Calculated properties

PBE gives L12 TiPt3 (space group Pm-3m) a volume of 15 Å³/atom. In experiments on it, the volume is 14.80 Å³/atom (diffraction). r2SCAN+rVV10 predicts that K3ErV2O8 (space group P-3m1) has a volume of 16 Å³/atom. When K3ErV2O8 (P-3m1) is measured, the volume is 16.26 Å³/atom (293 K, diffraction). r²SCAN gives NaSrHfNbO6 (space group F-43m) a volume of 13 Å³/atom. r²SCAN predicts that Li3BeTeBr3 (space group P3m1) has a volume of 24 Å³/atom.